Crystal	Symmetry	System	Theory	Volume [Å³/atom]	measured
B4 MgS	-	-	DFT-LDA	21.9	MgS (Fm-3m): volume 17.61 Å³/atom (diffraction)
CdZnS2	P-4m2	-	PET-MAD-S 1.6 (machine-learned potential)	22.3	-
monoclinic ordered Hf0.5Ti0.5Si	No. 11	+1.2% equibiaxial strain in (001)	PET-OMat-S (machine-learned potential)	16.3	-
orthorhombic Al3Cu2Ru	No. 42	-	DFT (PBE)	14.1	-
tetragonal In2NiO4	No. 139	-	PET-OMat-S (machine-learned potential)	11.9	-
ScWAs2	P-6m2	at 7.5 GPa	DFT (PBEsol)	17.2	-
rhombohedral NiO	No. 166	-	DFT (PBEsol)	8.7	NiO (Fm-3m): volume 9.11 Å³/atom (diffraction)
Sc2Pt8GaSb	R3m	-	DFT (PBE)	18.0	-
rhombohedral Al3FeLi4O8	No. 166	-	PBE+U	8.6	-
rhombohedral MgI2	No. 166	+1.5% equibiaxial strain in (0001)	r²SCAN+rVV10	35.2	unstrained MgI2 (P-3m1): volume 34.18 Å³/atom (150 K, diffraction)
D022 Pd3Nb	No. 139	+0.8% equibiaxial strain in (100)	DFT (PBE)	15.7	unstrained Pd3Nb (I4/mmm): volume 15.01 Å³/atom (diffraction)
trigonal Mo4ZrHfN6	No. 149	-1% equibiaxial strain in (0001)	PET-OMAD-S (machine-learned potential)	10.3	-